BaTaO3 (Pm-3m) | SCAN (remark: doubtful) | N(E) within ~0.2 eV of E_F: 0.232 states/eV per atom
Ta2WMo2 (Fmmm), +0.8% uniaxial strain along [001] | DFT-PBE | N(E) within ~0.2 eV of E_F: 0.554 states/eV per atom
AlCu (P-6m2), +2% uniaxial strain along [1-100] | DFT (LDA) | N(E) within ~0.2 eV of E_F: 0.231 states/eV per atom | mean carrier speed at the Fermi energy: 8.340 10⁵ m/s | energy difference ΔE with respect to the unstrained lattice: 1.702 meV/atom
InV2CoH6 (Amm2) | PBEsol+U | N(E) within ~0.2 eV of E_F: 0.446 states/eV per atom
Na2AgSn (P63/mmc) | DFT-PBE | N(E) within ~0.2 eV of E_F: 0.554 states/eV per atom
CoFe (P-6m2), -1.5% biaxial strain in the (0001) plane, other dimensions held | WC | N(E) within ~0.2 eV of E_F: 1.724 states/eV per atom | mean carrier speed at the Fermi energy: 2.179 10⁵ m/s | DOS spin polarization near E_F: -22.00 % | maximum spin magnetic moment on a single atom: 2.020 Bohr magnetons; vs expt.: unstrained CoFe (Pm-3m): ordered moment = 2.9 μB (for Fe, ordered alloy, neutron diffraction and magnetometer)
NbWS2Se2, freestanding sheet, +1.5% biaxial strain in its plane | DFT (LDA) | N(E) within ~0.2 eV of E_F: 0.551 states/eV per atom
Pt7Ag (Fm-3m) | DFT-PBEsol | N(E) within ~0.2 eV of E_F: 1.315 states/eV per atom | Hill-averaged shear modulus G_H: 82.15 GPa | E_Hill: 223.4 GPa | single-crystal elastic constant C11: 347.0 GPa | single-crystal elastic constant C12: 225.3 GPa | single-crystal elastic constant C44: 100.5 GPa
MnCoPd2 (Pmmm), +2.4% biaxial strain in the (100) plane | revPBE | N(E) within ~0.2 eV of E_F: 0.823 states/eV per atom | mean carrier speed at the Fermi energy: 3.196 10⁵ m/s | DOS spin polarization near E_F: -63.29 % | maximum spin magnetic moment on a single atom: 3.699 Bohr magnetons
HfZr2CN2 (Imm2), +3.6% shear strain between [010] and [100] | revPBE | N(E) within ~0.2 eV of E_F: 0.277 states/eV per atom
LaNi2SnPb (I4mm) | DFT (LDA) | N(E) within ~0.2 eV of E_F: 0.819 states/eV per atom
LaPdSn (F-43m) | DFT-PBEsol | N(E) within ~0.2 eV of E_F: 1.680 states/eV per atom | mean carrier speed at the Fermi energy: 1.962 10⁵ m/s
TaWS2Se2 (P3m1) | DFT (LDA) | N(E) within ~0.2 eV of E_F: 0.438 states/eV per atom
Ta3Al2C3Si2 (R3m), +1.5% biaxial strain in the (10-10) plane | DFT-PBEsol | N(E) within ~0.2 eV of E_F: 0.238 states/eV per atom | energy difference ΔE with respect to the unstrained lattice: 7.117 meV/atom | ⟨σ_∥⟩ (tension positive): 5.922 GPa
TiTaN (Cmmm) | DFT-PBE | N(E) within ~0.2 eV of E_F: 0.554 states/eV per atom
In (indium) (I41/amd) | WC | N(E) within ~0.2 eV of E_F: 0.534 states/eV per atom | mean carrier speed at the Fermi energy: 13.07 10⁵ m/s
Li2TaO2 (P-3m1), +4.5% shear strain between [010] and [100] | DFT-PBEsol (remark: doubtful) | N(E) within ~0.2 eV of E_F: 0.147 states/eV per atom
CaCu5-type LaCo5, +2.4% biaxial strain in the (11-20) plane, other dimensions held | DFT-PBEsol | N(E) within ~0.2 eV of E_F: 1.600 states/eV per atom | DOS spin polarization near E_F: -80.39 % | maximum spin magnetic moment on a single atom: 1.498 Bohr magnetons | ⟨σ_∥⟩ (tension positive): 6.888 GPa; vs expt.: unstrained LaCo5 (P6/mmm): ordered moment = 1.76 μB (for Co, 293 K, time-of-flight neutron powder diffraction)
ScMn5Sn2C2 (I4/mmm) | DFT-PBE (remark: doubtful) | N(E) within ~0.2 eV of E_F: 0.793 states/eV per atom
Ag6InSn (Pmm2) | DFT-PBE (remark: doubtful) | N(E) within ~0.2 eV of E_F: 0.335 states/eV per atom
TaTiS2Se2 (C2/m), +1.5% biaxial strain in the (100) plane | PBE+D3(BJ) | N(E) within ~0.2 eV of E_F: 0.438 states/eV per atom | energy difference ΔE with respect to the unstrained lattice: 4.547 meV/atom | ⟨σ_∥⟩ (tension positive): 2.520 GPa
Ta2WRu (P4/mmm), -3% uniaxial strain along [110] | DFT (LDA) | N(E) within ~0.2 eV of E_F: 0.442 states/eV per atom
Zn (I-43d) | DFT-r2SCAN | N(E) within ~0.2 eV of E_F: 0.310 states/eV per atom
AlBNSb (P3m1) | rVV10 (remark: doubtful) | N(E) within ~0.2 eV of E_F: 0.210 states/eV per atom